DFT results

AM05 gives Ti$_3$CN$_2$ [C2/m] an electronic DOS in a window of about ±0.4 eV centered on the Fermi energy of 0.354 states/eV per atom. LAK predicts that Fe$_2$Y [P6$_3$/mmc] has an electronic DOS in a window of about ±0.4 eV centered on the Fermi energy of 0.664 states/eV per atom, a spin polarisation of the electronic states near the Fermi level of -50.03 % and a maximum spin magnetic moment on a single atom of 2.502 μ_B. Measurements on Fe2Y (cubic, Fd-3m) find an ordered moment of 1.77 μB (for Fe, from net magnetization and neutron Y moment). LDA predicts that Fe$_2$CaPAs [P3m1] (pressurized to 4 GPa) has an electronic DOS in a window of about ±0.2 eV centered on the Fermi energy of 0.794 states/eV per atom and a maximum spin magnetic moment on a single atom of 0.004 μ_B. RPBE predicts that LiAs [P2$_1$2$_1$2$_1$] (pressurized to 3 GPa) has an average volume per atom of 18.1 A^3/atom. Measurements on LiAs (P21/c) at ambient pressure find a volume of 18.01 Å³/atom (diffraction). PBEsol predicts that TaAlK$_4$Cl$_{12}$ [R-3m] ((10-10) in-plane biaxial strain of +2.4%) has a calculated electronic band gap of 1.32 eV. LDA gives Sc$_2$SeTe$_2$ [R3m] a compression modulus of 39 GPa. PBE predicts that zhangpeishanite (BaFCl) (uniaxial strain ∥ [110]: +0.5%) has an a-axis lattice constant of 4.449 Å, a c of 7.321 Å, a ρ$_{calc}$ of 4.395 g cm⁻³, a mean NN distance of 2.868 Å, a minimum first-shell coordination distance d$_{min}$ of Ba of 2.680 Å and a first-shell Ba bond distance (max.) of 2.680 Å. In the lab, unstrained BaFCl (tetragonal, P4/nmm) shows a density of 4.51 g/cm³ (291 K). In the lab, unstrained BaFCl (PbFCl type, P4/nmm) shows a = 4.394 Å. PET-MAD-S 1.6 (machine-learned potential) predicts that Sc3InAl2N6 [P4mm] has an average volume per atom of 10.6 A^3/atom. PBEsol predicts that Cu2Co2AsSb [P4mm] (+1.5% uniaxial strain along [110], other dimensions held) has an electronic DOS in a window of about ±0.2 eV centered on the Fermi energy of 0.851 states/eV per atom, a spin polarisation of the electronic states near the Fermi level of 4.38 % and a maximum spin magnetic moment on a single atom of 0.054 μ_B. PET-OMAD-S (machine-learned potential) gives Ti$_3$Hf$_4$N$_7$ [C2/m] (uniaxial strain ∥ [010]: -1%) an average volume per atom of 10.5 A^3/atom. r2SCAN predicts that TiHfGe$_2$Si$_2$ [C2] (uniaxial strain ∥ [001]: +0.8%) has an a-axis lattice constant of 5.022 Å, a lattice parameter b of 8.604 Å, a c of 5.114 Å, a ρ$_{calc}$ of 7.415 g cm⁻³, a mean NN distance of 2.633 Å and a minimum first-shell coordination distance d$_{min}$ of Ti of 2.649 Å. PET-OMAD-S (machine-learned potential) predicts that TaSrP$_2$Cl [Ima2] ((001) in-plane biaxial strain of +1.2%) has an average volume per atom of 22.9 A^3/atom. PET-OMAD-S (machine-learned potential) predicts that Al$_2$Y$_2$GeSi [C2/m] has an average volume per atom of 19.5 A^3/atom. LDA predicts that HfC [P3m1] has an average volume per atom of 13.5 A^3/atom. PBE gives PdRhMn$_2$ [P4/mmm] (remark: not the ground state) a formation enthalpy of -0.19 eV/atom. PBEsol predicts that GeIn$_2$S$_2$Te$_2$ [Imm2] (using the GeSb$_2$S$_2$Te$_2$ cell parameters) has an electronic DOS in a window of about ±0.2 eV centered on the Fermi energy of 0.325 states/eV per atom.